{"compound": "ordered AlSb₀.₇₅As₀.₂₅", "space_group": "P-43m, No. 215", "system": "neutral antisite Sb on the As sublattice, 32 atoms per supercell", "method": "DFT-PBEsol", "theoretical largest spacing between adjacent energy levels near the Fermi level [eV]": 0.891, "theoretical occupied-unoccupied gap [eV]": 0.891}
{"compound": "ordered Sn₀.₂₅Si₀.₇₅", "space_group": "R3m, No. 160", "method": "DFT (r2SCAN)", "theoretical largest spacing between adjacent energy levels near the Fermi level [eV]": 0.341, "theoretical occupied-unoccupied gap [eV]": 0.341}
{"compound": "GeSi5N8", "space_group": "F-43m", "system": "neutral Ge-on-Si antisite (6-fold site), 28-atom cell", "method": "HSE06@PBE", "theoretical largest spacing between adjacent energy levels near the Fermi level [eV]": 4.253, "theoretical occupied-unoccupied gap [eV]": 4.253}
{"compound": "ordered LiCl₀.₅Br₀.₅", "space_group": "R-3m, No. 166", "system": "neutral vacant Li site, 28 atoms per supercell", "method": "HSE06+D3(BJ)", "theoretical largest spacing between adjacent energy levels near the Fermi level [eV]": 6.304, "theoretical occupied-unoccupied gap [eV]": 0.000}
{"compound": "MgCdZnO₃ (magnesium cadmium zinc oxide)", "space_group": "P3m1, No. 156", "method": "HSE06@PBE", "theoretical largest spacing between adjacent energy levels near the Fermi level [eV]": 1.909, "theoretical occupied-unoccupied gap [eV]": 1.909}
{"compound": "inverse spinel magnesium gallate", "space_group": "Imma, No. 74", "system": "neutral vacant O site (next to 3 Ga and 1 Mg), 28 atoms per supercell", "method": "PBE0@PBE", "theoretical largest spacing between adjacent energy levels near the Fermi level [eV]": 2.975, "theoretical occupied-unoccupied gap [eV]": 2.975}
{"compound": "yttrium niobate (YNbO₄)", "space_group": "P2₁, No. 4", "system": "neutral vacant Nb site, 24 atoms per supercell", "measured": "undoped YNbO4 (C2/c): band gap = 4.1 eV", "method": "HSE06@PBE", "remark": "doubtful", "theoretical largest spacing between adjacent energy levels near the Fermi level [eV]": 2.474}
{"compound": "WMo3S8", "space_group": "P-6m2", "system": "Bi substituting for S (site 1 of 4), 1 in 24", "method": "PBE0", "theoretical largest spacing between adjacent energy levels near the Fermi level [eV]": 0.259, "theoretical occupied-unoccupied gap [eV]": 0.000, "maximum spin magnetic moment on a single atom [Bohr magnetons]": 0.131}
{"compound": "Zn₃SSeTe", "space_group": "P3m1, No. 156", "method": "HSEsol", "theoretical largest spacing between adjacent energy levels near the Fermi level [eV]": 1.234, "theoretical occupied-unoccupied gap [eV]": 1.234}
{"compound": "C₅Si", "space_group": "P3m1, No. 156", "system": "neutral vacant C site (site 2 of 5), biaxially strained by +0.75% in the (0001) plane ({111} in cubic notation), cell of 54 atoms", "method": "PBE+D3(BJ)", "theoretical largest spacing between adjacent energy levels near the Fermi level [eV]": 0.359, "theoretical occupied-unoccupied gap [eV]": 0.359}
{"compound": "potassium bismuth sulfide (KBiS₂)", "space_group": "R-3m, No. 166", "measured": "band gap = 1.55 eV (powder, diffuse reflectance)", "method": "r²SCANh", "theoretical largest spacing between adjacent energy levels near the Fermi level [eV]": 2.334, "theoretical occupied-unoccupied gap [eV]": 2.334}
{"compound": "Mg5ZnO6", "space_group": "P2/m", "system": "Al substituting for Zn, 1 in 4", "method": "revPBE+D3(BJ)", "theoretical largest spacing between adjacent energy levels near the Fermi level [eV]": 3.371, "theoretical occupied-unoccupied gap [eV]": 0.000}